C6H9N3S (P-1): calculated and measured properties

Volume. Calculations give 9.27 Å³/atom with r2SCAN+rVV10. In the lab it is 9.90 Å³/atom (140 K, diffraction).